Computed values

Ag1 Na3 O3 in P4$_2$/mnm | SevenNet-l3i5 (machine-learned potential) | C$_{44}$: 13.48 GPa | Poisson's ratio (Voigt–Reuss–Hill average): 0.368
Co1 Fe1 Pd1 in P$\bar{3}$m1 | LDA (VWN) | density of states within about 0.2 eV of the Fermi energy: 0.975 states/eV per atom | spin polarisation in the vicinity of the Fermi level: -59.45 % | highest spin magnetic moment among all atomic sites: 2.797 μ_B
Hf5CuSn3 in P63/mcm | GGA-PBEsol | density of states within about 0.4 eV of the Fermi energy: 0.705 states/eV per atom
Bi1 Pd1 in Cmc2$_1$ | SCAN (remark: doubtful: it includes the strain energy of another functional's geometry) | enthalpy of formation: -0.22 eV atom⁻¹
Hf1 N2 Zr1 in P4/mmm | GGA-PBE | Debye temperature from elastic constants: 562.7 K
chalcopyrite CdSiAs$_2$, +4.5% biaxial strain parallel to (001), zero out-of-plane strain | PBE+D3(BJ) | lowest q = 0 optical phonon frequency ν$_{opt}$ (minus sign if imaginary): 47.02 cm^-1
ZnIn2Se4 in I-4, +2% biaxial strain in the (001) plane | GGA-PBE | strain perpendicular to the (001) plane: -1.934 %
InGa2AlO6 in R3, R3 order with 77% unlike pairs | GGA-PBE | crystal density: 5.966 g/cc | average nearest-neighbor distance ⟨d$_{NN}$⟩: 1.955 Å | a: 5.126 Å | lattice parameter c: 27.69 Å
Al1 C1 Ta1 Zr1 in P$\bar{6}$m2 | GGA-PBE | crystal density: 8.210 g/cc | average nearest-neighbor distance ⟨d$_{NN}$⟩: 2.399 Å | a: 3.186 Å | lattice parameter c: 28.64 Å
Ba1 O6 Sr1 Ti2 in R3m, biaxially strained by -0.8% in the (0001) plane | GGA-PBE | a: 5.619 Å | lattice parameter c: 14.01 Å | crystal density: 5.420 g/cc | average nearest-neighbor distance ⟨d$_{NN}$⟩: 2.056 Å | shortest center-to-vertex distance in the Ti coordination polyhedron: 1.884 Å | maximum first-shell bond length around titanium: 1.886 Å
Hf1 O4 Zr1 in R$\bar{3}$m | GGA-PBEsol | static ε$_r$: 36.8 [observed: Hf0.5Zr0.5O2 (alloy, Pca21): static permittivity = 33.66 (at 100 kHz, 12 nm ALD ferroelectric film between TiN electrodes, annealed at 500 °C, from butterfly-shaped voltage sweep, capacitance-voltage)]
Cu1 Sn4 in Ccce, biaxially strained by +2% in the (001) plane | GGA-PBE | theoretical energy band gap: 0.00 eV
Al1 Ga1 P2 in P3m1 | r2SCAN+D3(BJ)-ATM | direction-averaged hole mass m$_h$ (harmonic mean): 0.348 m_e
h-ScN in P63/mmc, -2% uniaxial strain along [0001] | revPBE+D3(BJ)-ATM | atomic volume: 13.0 A^3/atom [observed: unstrained ScN (Fm-3m): volume = 11.39 Å³/atom (diffraction)]
C1 Hf1 O4 in Cc | DFT-LDA (remark: doubtful: it includes the strain energy of another functional's geometry) | enthalpy of formation: -2.50 eV atom⁻¹
Al1 Pb1 in R$\bar{3}$m | GGA-PBEsol | density of states within about 0.2 eV of the Fermi energy: 0.459 states/eV per atom | mean magnitude of the group velocity on the Fermi surface: 12.80 10⁵ m/s
N4 Ta1 W3 in P$\bar{3}$m1 | PET-OMat-S (machine-learned potential) | enthalpy of formation: -0.48 eV atom⁻¹
MgZnO2 in P3m1, +2% biaxial strain in the (11-20) plane | MACE-MPA-0 (machine-learned potential) | atomic volume: 12.5 A^3/atom
Mo1 N5 W4 in Cm, at 4 GPa | LDA (VWN) | density of states within about 0.2 eV of the Fermi energy: 0.523 states/eV per atom
Se6 Sn2 Ti1, two-dimensional (2D) nanosheet, uniaxial Δa/a$_0$ = +3%, with a the shortest lattice vector | GGA-PBE | ΔE vs. the undeformed cell: 1.840 meV atom⁻¹ | uniaxial stress (tension positive): 0.862 N/m
rutile GeO2 in P42/mnm | revTPSS | atomic volume: 9.3 A^3/atom [observed: volume = 9.22 Å³/atom (diffraction)]
cubic CdS in F$\bar{4}$3m | PBE+D3(BJ) | theoretical energy band gap: 1.12 eV [observed: band gap = 2.53 eV (zincblende, 300 K, direct)]
Al2 Ga1 Sb4 Ti1 in P$\bar{4}$m2 | r²SCAN (remark: doubtful: so small a gap may close between the k-points) | theoretical energy band gap: 0.05 eV
Al2 Hg1 S4 in I$\bar{4}$, at 2 GPa | GGA-PBEsol | a: 5.428 Å | lattice parameter c: 10.10 Å | crystal density: 4.274 g/cc | average nearest-neighbor distance ⟨d$_{NN}$⟩: 2.292 Å [observed: Al2 Hg1 S4 (defect chalcopyrite, I-4) at ambient pressure: a = 5.488, c = 10.26 Å (298 K); Al2 Hg1 S4 (tetragonal, chalcopyrite type, I-4) at ambient pressure: density = 4.11 g/cm³ (X-ray density)]
RuAg2 in Fm-3m | LAK (remark: doubtful: it includes the strain energy of another functional's geometry) | enthalpy of formation: 0.89 eV atom⁻¹
Cl1 F1 Na2 in P4/mmm | HSE06@PBE | theoretical direct gap E$_g$,dir: 7.142 eV
Lu1 O7 Sc1 Si2 in C2, biaxially strained by -1.6% in the (010) plane | GGA-PBE | direction-averaged hole mass m$_h$ (harmonic mean): 2.939 m_e | ΔE vs. the undeformed cell: 5.158 meV atom⁻¹ | mean in-plane stress (negative in compression): -4.216 GPa
Mg1 Se2 Zn1 in P3m1, under uniaxial strain of +2.25% in the [11$\bar{2}$0] direction | HSE06@PBE | theoretical energy band gap: 2.39 eV
Ge7 Si5 in P3 | DFT-LDA (remark: doubtful: the gap is so narrow that the bands may be inverted) | direction-averaged hole mass m$_h$ (harmonic mean): 0.145 m_e
Al1 As1 Ga1 Sb1 in R3m | SevenNet-l3i5 (machine-learned potential) | C$_{44}$: 20.83 GPa | Poisson's ratio (Voigt–Reuss–Hill average): 0.311 | theoretical Vickers hardness (H$_v$, empirical model): 3.334 GPa | isotropic aggregate V$_P$: 4.239 km s⁻¹ | v$_t$ (polycrystal): 2.219 km s⁻¹ | Debye temperature from elastic constants: 245.8 K
InSe, sheet | GGA-PBEsol | IP: 6.02 eV
2H-CuGaO$_2$ | GGA-PBEsol | lowest q = 0 optical phonon frequency ν$_{opt}$ (minus sign if imaginary): 54.26 cm^-1